| Compound | observed | Functional | Theoretical E<sub>gap</sub> [eV] |
|---|---|---|---|
| rock-salt CsCl | CsCl (Pm-3m): band gap 8.3 eV | PBE+D3(BJ) | 5.04 |